Task: estimate the DFT-PBEsol result for Bi<sub>Nb</sub> in potassium niobate [#6] (1 in 6).
Answer: a 4.032 Å, lattice constant b 4.044 Å, length of lattice vector c 4.008 Å, mean dopant-site bond length (CN = 6) 2.091 Å and volume change per atom 2.016 %

Q: What does DFT-r2SCAN give for Se<sub>Mo</sub> in cubic perovskite BaMoO<sub>3</sub> [#221] (12.5% Se) (remark: doubtful: the cell's symmetry or starting geometry may have kept it from a lower structure)?
A: The a is 4.047 Å, the mean dopant-site bond length (CN = 6) is 2.023 Å and the volume change per atom is 0.610 %.

Task: estimate the DFT-PBEsol result for Gd<sub>La</sub> in double perovskite GeLa<sub>2</sub>MgO<sub>6</sub> (1 in 6).
Answer: a 5.500 Å, length of lattice vector c 13.20 Å, mean dopant-site bond length (CN = 3) 2.298 Å and volume change per atom -0.783 %

Task: estimate the DFT-PBEsol result for CuPPtS<sub>2</sub> [#36].
Answer: a 3.680 Å, lattice constant b 15.50 Å and length of lattice vector c 5.693 Å

Q: What does DFT-r2SCAN give for Te<sub>Bi</sub> in half-Heusler BiNiSc (1 in 8)?
A: The a is 6.194 Å, the mean dopant-site bond length (CN = 4) is 2.625 Å and the volume change per atom is -0.749 %.

Task: estimate the DFT-r2SCAN result for Ga<sub>Zn</sub> in HgTe<sub>2</sub>Zn [#186] (1 in 8).
Answer: a 4.506 Å and volume change per atom 1.216 %

Task: estimate the DFT-r2SCAN result for Li substituting for Au in SrCa2Au [P4/mmm] (1 in 8).
Answer: a 3.762 Å, length of lattice vector c 9.991 Å, mean dopant-site bond length (CN = 8) 3.299 Å and volume change per atom 1.412 %

Q: What does DFT-r2SCAN give for Ge<sub>Sb</sub> in CaHSbZn [#166] (1 in 8)?
A: The a is 4.310 Å, the length of lattice vector c is 30.64 Å, the mean dopant-site bond length (CN = 3) is 2.477 Å and the volume change per atom is -1.959 %.

Task: estimate the DFT-r2SCAN result for Ca<sub>Sr</sub> in rock-salt strontium oxide (1 in 16).
Answer: a 5.149 Å, mean dopant-site bond length (CN = 6) 2.507 Å and volume change per atom -1.199 %

Task: estimate the DFT-r2SCAN result for AgCu2PS4 [Pmn21].
Answer: a 7.634 Å, lattice constant b 6.267 Å and length of lattice vector c 6.176 Å
Measurements on it find a = 7.632, b = 6.292, c = 6.176 Å (single crystal, 293 K, single-crystal X-ray diffraction, on the paper's own axes).

Q: What does DFT-r2SCAN give for Al substituting for Ge in Hf3GeCN [P-3m1] (1 in 6)?
A: The a is 3.244 Å, the length of lattice vector c is 18.92 Å, the mean dopant-site bond length (CN = 6) is 2.878 Å and the volume change per atom is 0.409 %.

Task: estimate the DFT-r2SCAN result for Al<sub>3</sub>HfNi<sub>4</sub> [#123].
Answer: a 4.169 Å and length of lattice vector c 5.920 Å